Computed values

r2SCAN run on Au-Ag-Sn compound AuAg2Sn3 (P63/mmc), on the lattice of AuCu2Sn3 finished: calculated band gap = 0.00 eV
HSE06 run on yttrium gallium tin silicide (YGaSnSi) (P4/mmm) finished: volume = 21.0 Å³ per atom
r2SCAN run on orthorhombic GeS, +5.4% shear strain between [010] and [001] finished: hole mass (harmonic mean over directions) = 0.994 m_e, median energy of the optical transitions = 4.404 eV [experiment: unstrained GeS (orthorhombic layered, Pnma): hole mass 2.44 m_e (along c, 77 K, ARPES)]
HSE06+D3(BJ) run on C6H12Te2 (P-1) finished: volume = 11.3 Å³ per atom
MACE-MPA-0 (machine-learned potential) run on hafnium zirconium nickel antimonide (Hf2ZrNi4Sb4) (I-42m) finished: volume = 20.2 Å³ per atom
LDA run on AgK5O2Se (P4/mmm), +2% uniaxial strain along [001] finished: hole mass (harmonic mean over directions) = 2.220 m_e
DD-r2SCANH run on cesium bromide (CsBr) (Pm-3m), on the lattice of TlBr finished: calculated smallest direct gap = 6.939 eV [experiment: unstrained CsBr (CsCl type, Pm-3m): band gap 7.3 eV (mostly low-temperature values)]
GW (G0W0@r2SCAN) run on rhombohedral S (R-3), at 1.5 GPa finished: calculated band gap = 3.57 eV [experiment: S (native sulfur, Fddd) at ambient pressure: band gap 2.6 eV (approximate)]
PET-OMAD-S (machine-learned potential) run on ZrCuAl (Imma), +3% uniaxial strain along [010] finished: volume = 16.1 Å³ per atom
TASK run on Se (C2221), +0.5% uniaxial strain along [100] finished: calculated band gap = 1.47 eV [experiment: unstrained Se (hexagonal (grey, metallic), P3121): band gap 1.79 eV (300 K)]
r2SCAN run on Ta-Mo compound Ta8Mo (I4/mmm) finished: density of states within about 0.2 eV of the Fermi level = 1.113 states/eV per atom, shear modulus (Hill average) = 70.86 GPa, Young's modulus (Hill average) = 191.0 GPa, elastic constant C11 = 304.3 GPa, elastic constant C12 = 161.2 GPa, elastic constant C13 = 158.7 GPa
PBEsol run on TiOF2 (Cmmm), on the lattice of NbOF2 finished: shear modulus (Hill average) = 60.20 GPa, Young's modulus (Hill average) = 142.6 GPa, longitudinal speed of sound in a polycrystal = 7.633 km/s, transverse speed of sound in a polycrystal = 4.746 km/s, elastic Debye temperature = 620.4 K
TPSS run on PbSnS2 (Amm2), on the lattice of PbSnSe2 finished: calculated smallest direct gap = 1.104 eV
N12 run on calcium indium arsenide (CaIn4As2) (C2/m) finished: density of states within about 0.2 eV of the Fermi level = 0.362 states/eV per atom
PET-MAD-S 1.6+D3(BJ) (machine-learned potential) run on AlGa3P2As2 (Fmm2), +1% biaxial strain in the (100) plane finished: volume = 21.5 Å³ per atom
LDA run on cobalt aluminum silicide (CoAl2Si2) (C2/m) finished: density of states within about 0.2 eV of the Fermi level = 0.290 states/eV per atom